First-principles data

When Ir2B3 (P6_3/mmc) is calculated with HSE06 (remark: without LO-TO splitting), the top zone-centre optical mode is 688 cm⁻¹.
We ran HSEsol on SrY2S3 (P-3m1) (P-3m1 order with 33% unlike pairs) and found that its average DOS within approximately ±0.4 eV of the Fermi level is 0.283 states/eV per atom.
We ran r2SCAN+rVV10 on HfNbO4 (I-4m2) (remark: doubtful: it includes the strain energy of another functional's geometry) and found that its ΔHf is -3.29 eV per atom.
When GaAl4BAs6 (P3m1) is calculated with r2SCAN, the bulk modulus B0 is 80 GPa.
When Ni2CuSn (Fm-3m) is calculated with HSE06, the mean atomic volume is 13.0 Å³/atom. When it is measured, the volume is 13.05 Å³/atom (diffraction).
We ran HSE06+D3(BJ) on VTeS (P2/m) (spins ferromagnetic) and found that its ΔHf is -0.80 eV per atom.
When MoTa2Se4 (C2/m) is calculated with BEEF-vdW, the calculated band gap is 0.00 eV.
When Ti2HfMoC4 (C2/m) (-0.75% biaxial strain in the (001) plane) is calculated with PBEsol, the mean atomic volume is 10.4 Å³/atom.